Simulation summary

Q: What does r²SCAN give for Ba2LaTaO6 in R-3 (remark: doubtful: the cell's symmetry or starting geometry may have kept it from a lower structure)?
A: The electron effective mass m* is 0.86 m₀.

Q: What does PBEsol+DMFT give for 1T-VTe2 in P-3m1 (+3% biaxial strain in the (0001) plane, other dimensions held)?
A: The theoretical band gap is 0.00 eV.

Task: estimate the LDA result for Nb2CrMn3Ir6 in C2/m (remark: doubtful).
Answer: N(E) within ~0.4 eV of E_F 0.796 states/eV per atom, spin polarization ratio near the Fermi energy -19.62 % and maximum site-projected spin moment 1.868 μ_B

Task: estimate the AM05 result for tetragonal CaTiO3 in I4/mcm (-1.5% uniaxial strain along [110]) (remark: doubtful).
Answer: m_h* (harmonic average over directions) 0.669 m₀

Q: What does GGA-PBEsol give for BaFeMnP2 in I-4m2?
A: The VRH Poisson's ratio is 0.282, the longitudinal wave speed c_L in a polycrystal is 5.128 km/s, the transverse wave speed c_T in a polycrystalline solid is 2.824 km/s and the Debye temperature Θ_D from the average sound velocity is 361.3 K.

Q: What does PET-OMat-S (machine-learned potential) give for Mn2Ge in P63/mmc (-3% axial strain in the [0001] direction)?
A: The atomic volume is 12.6 A^3/atom.

Task: estimate the MACE-MPA-0 (machine-learned potential) result for CuRuFeAl in F-43m (remark: without LO-TO splitting).
Answer: top zone-centre optical mode 319 cm⁻¹

Task: estimate the r²SCAN result for Ni2CoGaO6 in R3 (+2% equibiaxial strain in (0001)).
Answer: net spin moment 0.20 μB per atom

Q: What does LDA give for TiSe2 in Pnma?
A: The theoretical band gap is 0.00 eV.
Experiment gives TiSe2 (1T, normal state (1x1x1), P-3m1) a band gap of 0.08 eV (300 K, ARPES).

Task: estimate the vdW-DF2 result for C4H6S4 in P21/c.
Answer: formation energy -0.09 eV per atom

Task: estimate the rev-vdW-DF2 result for W2Mo2Se3Te5 in P3m1.
Answer: theoretical smallest valence-to-conduction band gap at the same k-point 0.791 eV

Q: What does SevenNet-0 (machine-learned potential) give for MnGa4 in Im-3m (-1% biaxial strain in the (110) plane) (remark: not the ground state)?
A: The strain energy per atom is 1.449 meV atom⁻¹ and the average in-plane normal stress (+ tensile, − compressive) is -1.335 GPa.

Task: estimate the HSE06@PBE result for K2SnF6 in Fm-3m.
Answer: theoretical smallest valence-to-conduction band gap at the same k-point 7.928 eV

Task: estimate the PET-OMAD-S (machine-learned potential) result for Al2Te3 in I41md.
Answer: G_Hill 8.46 GPa, VRH Young's modulus 21.77 GPa, C11 45.63 GPa, C12 8.45 GPa, C13 6.08 GPa and C33 26.14 GPa

Q: What does r²SCAN+D3(BJ) give for NbWS3Se in R3m?
A: The N(E) within ~0.2 eV of E_F is 0.450 states/eV per atom.

Q: What does GGA-PBEsol give for LiBGeS4 in I-4 (I-4 order with 78% unlike pairs)?
A: The energy measured from that of the I-4 ordering with an unlike-pair fraction of 100% is 33.56 meV atom⁻¹.

Task: estimate the mTASK result for Ag2SnCl6 in R-3.
Answer: theoretical band gap 2.90 eV

Q: What does MACE-MPA-0+D3(BJ) (machine-learned potential) give for K2HgTiSe4 in I-42m?
A: The G_Hill is 10.83 GPa, the VRH Young's modulus is 28.39 GPa, the C11 is 42.00 GPa, the C12 is 15.63 GPa, the C13 is 12.90 GPa and the C33 is 59.58 GPa.

Task: estimate the HSE result for Mn2CoPdNi2 in P4/mmm (at 4 GPa) (remark: doubtful: the cell isn't fully relaxed).
Answer: N(E) within ~0.2 eV of E_F 0.234 states/eV per atom, spin polarization ratio near the Fermi energy -3.95 % and maximum site-projected spin moment 4.277 μ_B

Q: What does r²SCAN give for WMoRu2 in P4/mmm?
A: The atomic volume is 14.7 A^3/atom.

Task: estimate the OFR2 result for Al5N3PAs in R3m (remark: doubtful: it includes the strain energy of another functional's geometry).
Answer: formation energy -0.80 eV per atom

Task: estimate the SevenNet-0 (machine-learned potential) result for Ga4Al3P3Sb4 in R3m.
Answer: frequency of the lowest Γ-point optical mode (negative values denote imaginary frequencies) 19.91 cm⁻¹

Q: What does PET-OMat-S (machine-learned potential) give for Sn2Ge13Si in P3m1?
A: The frequency of the lowest Γ-point optical mode (negative values denote imaginary frequencies) is 26.34 cm⁻¹.

Q: What does WC give for ZrVCu2Si4 in P4mm?
A: The theoretical band gap is 0.00 eV.

Q: What does r²SCAN give for Zn2SSe in Cm?
A: The smallest first-neighbour distance of sulfur is 2.332 angstrom and the maximum first-shell S–neighbour separation r_max is 2.363 angstrom.

Task: estimate the vdW-DF-C09 result for CrPd2Ag6 in C2/m (remark: doubtful: it includes the strain energy of another functional's geometry).
Answer: formation energy 0.07 eV per atom

Task: estimate the TM result for Au7Si in Fm-3m (remark: doubtful: it includes the strain energy of another functional's geometry).
Answer: formation energy 0.07 eV per atom

Task: estimate the r²SCAN result for AlTaO4 in P1.
Answer: theoretical smallest valence-to-conduction band gap at the same k-point 3.465 eV

Task: estimate the r²SCAN result for SrCd4Ge3 in P4/mmm.
Answer: crystallographic density D_x 6.620 g/cm³, mean nearest-neighbour (NN) spacing 2.806 angstrom, a 4.645 angstrom, unit-cell edge length c 8.780 angstrom and Cd-site bond length averaged over the 5 nearest neighbours 2.889 angstrom

Q: What does r²SCAN give for TaRu in P4/mmm?
A: The atomic volume is 15.8 A^3/atom.
In the lab, TaRu (P4/mmm) shows a volume of 15.79 Å³/atom (diffraction).

Q: What does rVV10 give for Bi2GaSbTe6 in P1 (remark: doubtful: the gap is so narrow that the bands may be inverted)?
A: The electron effective mass m* is 0.24 m₀.

Q: What does EAM (force field) give for Co3AgCu3 in Imm2?
A: The atomic volume is 12.5 A^3/atom.